Calculated properties

GGA-PBEsol gives orthorhombic Au4In7Sb (Amm2) (under uniaxial strain of -1.5% in the [010] direction) a unit-cell edge length a of 4.667 Å, a b-axis lattice constant of 9.185 Å, a c-axis length of 13.18 Å, a ρ of 10.07 g/cc, a mean NN distance of 2.816 Å and a min. Sb–1NN distance of 2.837 Å.
HSE06@PBE gives monoclinic C2NaO6Y (C2) (under uniaxial strain of -0.8% in the [100] direction) a theoretical band-gap energy of 6.8 eV.
SevenNet-l3i5 (machine-learned potential) gives tetragonal O8TiZr3 (I-42m) ((110) in-plane biaxial strain of +2%) a strain energy Es of 2.197 meV per atom and an avg. in-plane stress (+ = tension) of 1.748 GPa.
GGA-PBEsol gives hexagonal AlB2 (aluminium diboride) (P6/mmm) ((10-10) in-plane biaxial strain of +2.25%) a strain energy Es of 11.75 meV per atom and an avg. in-plane stress (+ = tension) of 9.501 GPa.
DFT-LDA predicts that hexagonal Li8SnO6 (octalithium stannate) (P63cm) has a harmonic average of the effective mass of holes over crystal directions of 1.921 m_e, a G_VRH of 46.09 GPa, a VRH Young's modulus of 116.4 GPa, a single-crystal elastic constant C11 of 138.1 GPa and a single-crystal elastic constant C12 of 64.00 GPa.
PBE+D3(BJ) predicts that monoclinic CdMgSe4Zn2 (Cm) has a me* of 0.11 m_e.
PBEsol+D3(BJ) gives trigonal S2SeZn3 (P3m1) (P3m1 site ordering, fraction of unlike pairs = 17%) a mean atomic volume of 20 Å^3/atom.
PET-OMat-S (machine-learned potential) predicts that Ag3AuCu2Sn2 (Amm2) has a ΔEf of 0.0 eV atom⁻¹.
GGA-PBE gives SrAu5 (P6/mmm) (-1.5% uniaxial strain along [0001]) a unit-cell edge length a of 5.730 Å, a c-axis length of 4.611 Å, a ρ of 13.59 g/cc, a mean NN distance of 2.916 Å, a min. Sr–1NN distance of 3.308 Å and a maximum first-shell bond length around strontium of 3.677 Å. In the lab, unstrained SrAu5 (P6/mmm) shows a = 5.627, c = 4.616 Å (diffraction).
GGA-PBE predicts that As2O3 (P-3m1) has a mean atomic volume of 12 Å^3/atom. In the lab, As2O3 (P21/c) shows a volume of 15.30 Å³/atom (diffraction).
GGA-PBE gives Li3Ge (Fm-3m) an average DOS within approximately ±0.2 eV of the Fermi level of 0.333 states/eV per atom, a mean Fermi velocity ⟨vF⟩ of 7.612 10⁵ m/s, a G_VRH of 22.95 GPa, a VRH Young's modulus of 54.99 GPa, a single-crystal elastic constant C11 of 42.85 GPa and a single-crystal elastic constant C12 of 24.09 GPa.
GGA-PBEsol gives Cs2SrV4O12 (P4/mmm) (at 1.5 GPa) (remark: without LO-TO splitting) a maximum zone-center phonon frequency (no LO-TO splitting) of 1003 cm-1.
GFN1-xTB (tight binding) predicts that monoclinic GaIn3N4 (Pm) (under uniaxial strain of +0.8% in the [010] direction) has a mean atomic volume of 16 Å^3/atom.
GGA-PBE predicts that BaMnSb2 (I4/mmm) (-1.2% biaxial strain in the (001) plane) (remark: not the ground state) has a strain perpendicular to the (001) plane of 1.305 %.
rev-vdW-DF2 gives WMo3Te8 (Pm) an average DOS within approximately ±0.4 eV of the Fermi level of 0.347 states/eV per atom.
GGA-PBEsol gives orthorhombic Cu6GaSn (Pmm2) a ΔEf of -0.1 eV atom⁻¹.